TaP in I41md
functional: PBEsol
remark: without LO-TO splitting
highest zone-center phonon frequency: 410 cm⁻¹
observed: highest zone-centre phonon = 411 cm⁻¹ (single crystal, Raman at room temperature)

Cs3Tl2Cl5 in P4/mmm
functional: LDA
calculated smallest direct gap: 3.426 eV

CdMnSSe in Cm, [010], [001] shear strain component = +2.4%
functional: HSEsol
calculated band gap: 2.3 eV

PbSiGe2 in R3m, -1% strain applied along the [1-100] axis
functional: PBEsol
mean transverse strain: 0.280 %

YScN2 in Imma
functional: PBEsol
formation energy: -1.9 eV per atom

HfVMoSi6 in P2
functional: PET-MAD-S 1.6 (machine-learned potential)
volume: 14 Å³ per atom

SnTi3Te8 in P-4
functional: SevenNet-0 (machine-learned potential)
remark: doubtful: it relaxed to a cell whose proportions differ from the given one's by over 8%
formation energy: -0.5 eV per atom

MnAu in Pm-3m
functional: LDA
volume: 15 Å³ per atom

tetragonal BaC2
functional: WC
formation energy: 0.1 eV per atom
observed: formation enthalpy = -17.7 kcal/mol (298 K)

ordered Ba0.75Sr0.25Zr0.5Hf0.5O3 in I4mm
functional: HSE06
calculated band gap: 4.9 eV

NbWSe2Te2 in P3m1, ε_biax = -3% in the (0001) plane
functional: r2SCAN+rVV10
density of states within about 0.2 eV of the Fermi level: 0.635 states/eV per atom

RuBiFe2O6 in R3, under 3 GPa pressure
functional: PBEsol
net magnetic moment: 0.1 μB per atom